Computed values

[MACE-MPA-0 (machine-learned potential)] Ca3HfSnO7 (#107): formation enthalpy = -2.86 eV per atom
[r2SCAN] W3ReO12 (I4mm): formation enthalpy = -2.12 eV per atom
[PET-OMat-S (machine-learned potential)] Ni4FeGa5 (#123): formation enthalpy = -0.30 eV per atom
[PET-OMat-S (machine-learned potential)] Pd3Fe7 (#12): formation enthalpy = 0.05 eV per atom
[HSE06] cubic perovskite CsMgF3: formation enthalpy = -3.28 eV per atom
[SG4] In3B3N4As2 (#38) (remark: doubtful: it includes the strain energy of another functional's geometry): formation enthalpy = 0.12 eV per atom
[HSE06] RbInMo2O8 (P-3m1): formation enthalpy = -2.02 eV per atom
[r2SCAN] YCo2In (P63/mmc): formation enthalpy = -0.10 eV per atom
[vdW-DF] Ti2CuAl (#11) (remark: doubtful: it includes the strain energy of another functional's geometry): formation enthalpy = -0.18 eV per atom
[PET-OMat-S (machine-learned potential)] LaLuP2 (#123): formation enthalpy = -1.50 eV per atom
[r2SCAN+rVV10] ordered Ti0.8Zr0.2Se2 (#164) (remark: doubtful: it includes the strain energy of another functional's geometry): formation enthalpy = -1.34 eV per atom
[HSE06] Li5AgO4 (#12) (remark: doubtful: it includes the strain energy of another functional's geometry): formation enthalpy = -1.50 eV per atom
[mBEEF] WRh3 (#221): formation enthalpy = -0.26 eV per atom
[r2SCAN] CrCo5Cu2 (I4/mmm) (remark: doubtful): formation enthalpy = 0.15 eV per atom
[PBEsol] Co4Ga3Sn (#123): formation enthalpy = -0.21 eV per atom
[PBEsol] Sc2SiO5 (#62): formation enthalpy = -3.34 eV per atom
[r2SCAN] Cs4RbKSb2 (#187): formation enthalpy = -0.54 eV per atom
[SevenNet-l3i5 (machine-learned potential)] TaS2 (#166) (remark: doubtful: it includes the strain energy of another functional's geometry): formation enthalpy = -1.02 eV per atom [experiment: TaS2 (P63/mmc): formation enthalpy = -1.223 eV/atom (powder, Kubaschewski's thermochemical tables)]
[HSE06] V5Tl (#65): formation enthalpy = 0.10 eV per atom
[PBEsol] Hf3Co3Cu4 (#156): formation enthalpy = 0.32 eV per atom
[PBEsol] Co9AgSn2 (P-3m1): formation enthalpy = 0.21 eV per atom
[rev-vdW-DF2] CrPt3Te8 (#12): formation enthalpy = -0.31 eV per atom
[rMS-RPBEl] TmMg3 (Pm-3m) (remark: doubtful: the run may have ended in a false, metastable or unconverged electronic or spin state): formation enthalpy = 0.07 eV per atom
[PET-MAD-S 1.6 (machine-learned potential)] Nb3VAu2 (P1): formation enthalpy = -0.07 eV per atom
[mBEEF] AsS (#36) (remark: doubtful: it includes the strain energy of another functional's geometry): formation enthalpy = 0.21 eV per atom [experiment: As4S4 (P21/c): formation enthalpy = -138.1 kJ/mol (298.15 K, derived from fluorine bomb calorimetry)]
[PBEsol] Mg6Rh2Pt (#164): formation enthalpy = -0.42 eV per atom
[PBEsol] Ga6AlN3As4 (#44): formation enthalpy = -0.19 eV per atom
[SCAN] ordered Pt2Ge0.5Si0.5 (#123): formation enthalpy = -0.73 eV per atom
[mBEEF] Sr2CoPd3Ga4 (#115) (remark: doubtful: it includes the strain energy of another functional's geometry): formation enthalpy = -0.70 eV per atom
[PBEsol] Fe2AgSe2 (#139): formation enthalpy = 0.01 eV per atom
[PBEsol] Ni2Pt7 (#69): formation enthalpy = -0.04 eV per atom
[HSE06] FePt2Pd (#47): formation enthalpy = -0.39 eV per atom